Simulation summary

HSE06@PBE gives a neutral Ge-on-C antisite defect (site 1 of 2) in Si6GeC5 (P31m) (36-atom cell) a theoretical widest band gap in the vicinity of the Fermi level of 1.396 eV and a theoretical ε(lowest unoccupied) − ε(highest occupied) of 1.396 eV.
GFN1-xTB (tight binding) gives vanadium on the W site in 3R-tungsten disulfide (8.33% V) a theoretical widest band gap in the vicinity of the Fermi level of 0.942 eV and a theoretical ε(lowest unoccupied) − ε(highest occupied) of 0.000 eV. In the lab, undoped WS2 (3R, R3m) shows an optical gap of 2.07 eV.
DFT (PBEsol) gives a neutral N-on-Al antisite defect (site 1 of 2) in Al2Ga3InN6 (Cm) (36-atom cell) a theoretical widest band gap in the vicinity of the Fermi level of 0.996 eV and a theoretical ε(lowest unoccupied) − ε(highest occupied) of 0.996 eV.
HSE06 hybrid DFT gives a neutral Li interstitial in ZrTi3O8 (P1) (24-atom cell) a theoretical widest band gap in the vicinity of the Fermi level of 3.031 eV, a theoretical ε(lowest unoccupied) − ε(highest occupied) of 0.525 eV, a total spin magnetic moment of the cell of 1 μ_B and a largest on-site spin moment of 0.718 μ_B.
revPBE predicts that AlInSc2N4 (Pmmm) has a theoretical widest band gap in the vicinity of the Fermi level of 0.934 eV and a theoretical ε(lowest unoccupied) − ε(highest occupied) of 0.934 eV.
mBJ predicts that C on the N site (site 3 of 3) in AlGa5N6 (P31m) (16.7% C) has a theoretical widest band gap in the vicinity of the Fermi level of 3.195 eV and a theoretical ε(lowest unoccupied) − ε(highest occupied) of 0.000 eV.
HSE06@PBE gives zinc-blende gallium arsenide a theoretical widest band gap in the vicinity of the Fermi level of 0.755 eV and a theoretical ε(lowest unoccupied) − ε(highest occupied) of 0.755 eV. Experiment gives GaAs (F-43m) a band gap of 1.42 eV (zincblende, 298 K).
HSE06 hybrid DFT gives Ga on the Si site (site 6 of 7) in GeSi7C8 (P3m1) (4.76% Ga) a theoretical widest band gap in the vicinity of the Fermi level of 2.545 eV and a theoretical ε(lowest unoccupied) − ε(highest occupied) of 0.000 eV.
HSE03 predicts that a neutral Mg-on-Zn antisite (site 5 of 5) in MgZn5O6 (P3m1) (36-atom cell) has a theoretical widest band gap in the vicinity of the Fermi level of 2.581 eV and a theoretical ε(lowest unoccupied) − ε(highest occupied) of 2.581 eV.
HSE06@PBE gives matlockite PbFCl a theoretical widest band gap in the vicinity of the Fermi level of 4.508 eV and a theoretical ε(lowest unoccupied) − ε(highest occupied) of 4.508 eV. When PbFCl (P4/nmm) is measured, the band gap is 5.2 eV (single crystal, reflection spectroscopy).
HSE06 hybrid DFT gives TaAlN2O (Cc) a theoretical widest band gap in the vicinity of the Fermi level of 4.263 eV and a theoretical ε(lowest unoccupied) − ε(highest occupied) of 4.263 eV.
DFT (PBEsol) predicts that trigonal Se (P3221) has a theoretical widest band gap in the vicinity of the Fermi level of 0.324 eV and a theoretical ε(lowest unoccupied) − ε(highest occupied) of 0.324 eV. Measurements on it find a band gap of 1.8 eV (hexagonal selenium, quoted experimental value).
DFT-LDA gives a neutral P-on-As antisite defect (next to 1 Al and 3 In) in Al2In3PAs4 (Cm) (30-atom cell) a theoretical widest band gap in the vicinity of the Fermi level of 0.457 eV and a theoretical ε(lowest unoccupied) − ε(highest occupied) of 0.457 eV.
r²SCAN+D3(BJ) gives AlIn4P3As2 (R3m) a theoretical widest band gap in the vicinity of the Fermi level of 0.894 eV and a theoretical ε(lowest unoccupied) − ε(highest occupied) of 0.894 eV.
PBE+D3(BJ) gives W2S3Se (P3m1) (under +1% of biaxial strain in the (0001) plane) a theoretical widest band gap in the vicinity of the Fermi level of 0.776 eV and a theoretical ε(lowest unoccupied) − ε(highest occupied) of 0.776 eV.
r2SCAN meta-GGA predicts that a neutral In vacancy in In2GaAs3 (I-4m2) (30-atom cell) has a theoretical widest band gap in the vicinity of the Fermi level of 0.296 eV and a theoretical ε(lowest unoccupied) − ε(highest occupied) of 0.000 eV.
PBE0@PBE predicts that 2H-gallium phosphide has a theoretical widest band gap in the vicinity of the Fermi level of 2.681 eV and a theoretical ε(lowest unoccupied) − ε(highest occupied) of 2.681 eV. In the lab, GaP (P63mc) shows a band gap of 2.19 eV (nanostructure, film, 10 K, photoluminescence excitation).
r²SCAN+D3(BJ) gives Hg2Cd5SeTe6 (Imm2) a theoretical widest band gap in the vicinity of the Fermi level of 0.551 eV and a theoretical ε(lowest unoccupied) − ε(highest occupied) of 0.551 eV.
DFT (PBE) gives N on the O site (site 2 of 2) in HfFe2ZnO6 (R3) (1 in 24) a theoretical widest band gap in the vicinity of the Fermi level of 0.432 eV and a theoretical ε(lowest unoccupied) − ε(highest occupied) of 0.432 eV.
HSE06 hybrid DFT gives Sb on the S site in a sheet of hafnium disulfide (HfS2) (4.17% Sb) (remark: doubtful: the k-mesh, or the interpolation on it, may be too coarse) a theoretical widest band gap in the vicinity of the Fermi level of 0.488 eV and a theoretical ε(lowest unoccupied) − ε(highest occupied) of 0.488 eV.
HSE06 hybrid DFT predicts that a neutral Se-on-Sn antisite defect in a sheet of SnSSe (under +2.4% of biaxial strain in its plane, 36-atom cell) has a theoretical widest band gap in the vicinity of the Fermi level of 1.883 eV and a theoretical ε(lowest unoccupied) − ε(highest occupied) of 1.883 eV.
rSCAN gives a neutral Ca vacancy defect in AlLaCaO4 (I4mm) (35-atom cell) a theoretical widest band gap in the vicinity of the Fermi level of 3.573 eV and a theoretical ε(lowest unoccupied) − ε(highest occupied) of 0.000 eV.
DFT (PBE) predicts that Si on the Ga site in Ga3AlP4 (P-43m) (1 in 12) has a theoretical widest band gap in the vicinity of the Fermi level of 1.569 eV and a theoretical ε(lowest unoccupied) − ε(highest occupied) of 0.000 eV.
PBE0 predicts that Cd4Se3Te (Pmm2) has a theoretical widest band gap in the vicinity of the Fermi level of 1.959 eV and a theoretical ε(lowest unoccupied) − ε(highest occupied) of 1.959 eV.